Calculated properties

orthorhombic Ti₃CrN₂ (Imma)
functional: r²SCAN
remark: doubtful
formation energy: -1.20 eV/atom

trigonal HfNbMo₂N₄ (P3̄m1), P3̄m1 atomic arrangement with 0% mixed pairs
functional: PET-OMat-S (machine-learned potential)
formation energy: -0.78 eV/atom

hexagonal Ti₄GeC₂Se (P6̄m2)
functional: RPA@r2SCAN
formation energy: -0.98 eV/atom

tetragonal Li₂ZnSiTe₄ (I4̄)
functional: PBEsol
formation energy: -0.49 eV/atom

hexagonal Mg₂ZnAl (P6₃/mmc)
functional: MS-PBEl
formation energy: 0.03 eV/atom

La2CdS4 (Fd-3m)
functional: r²SCAN
formation energy: -1.93 eV/atom

La2Ir3CuTl4 (P-4m2)
functional: PBEsol
formation energy: -0.05 eV/atom

tetragonal Sc₆In₂ON (P4/mmm)
functional: BLYP
formation energy: -1.37 eV/atom

monoclinic RuGaC (P2₁/m)
functional: PBEsol
formation energy: 0.46 eV/atom

9R-barium germanate
functional: PBEsol
formation energy: -2.30 eV/atom

monoclinic Sc₃Te₂Se₂ (C2/m)
functional: mBEEF
formation energy: -1.58 eV/atom

trigonal TiWMoSe₆ (P3m1)
functional: OFR2
remark: doubtful: it includes the strain energy of another functional's geometry
formation energy: -0.80 eV/atom

rhombohedral Cd₂InSbO₆ (R3)
functional: HSE06
formation energy: -1.41 eV/atom

hexagonal CrNiGe (P6₃/mmc)
functional: PBEsol
remark: not the ground state
formation energy: -0.17 eV/atom

orthorhombic Al₄N₂PAs (Pmm2)
functional: r2SCAN+D3(BJ)
formation energy: -0.39 eV/atom

tetragonal MoGaOF₂ (P4/mmm)
functional: r²SCAN
formation energy: -1.61 eV/atom

tetragonal K₃NbO₈ (I4̄2m)
functional: r²SCAN
formation energy: -1.54 eV/atom

rhombohedral ZrNb₂SiC₄ (R3m)
functional: HSE06
remark: doubtful: it includes the strain energy of another functional's geometry
formation energy: -0.36 eV/atom

tetragonal Cu₃AsS₄
functional: PET-OMAD-S (machine-learned potential)
formation energy: -0.24 eV/atom
observed: Cu3AsS4 (Pmn21): formation enthalpy -172.2 kJ/mol (powder, 298 K, EMF)

orthorhombic SnGeSi₈ (Imm2)
functional: HSE06
formation energy: 0.06 eV/atom

CrFe2Ru (P4mm)
functional: r²SCAN
remark: not the ground state; doubtful: it includes the strain energy of another functional's geometry
formation energy: 0.19 eV/atom

triclinic CrAs₂S₄ (P1̄)
functional: HSE06
remark: doubtful: it includes the strain energy of another functional's geometry
formation energy: -0.22 eV/atom

tetragonal ScRuC₂ (P4/nmm)
functional: WC
formation energy: -0.14 eV/atom

Ni5PdGe3 (Amm2)
functional: LDA
remark: doubtful: it includes the strain energy of another functional's geometry
formation energy: -0.32 eV/atom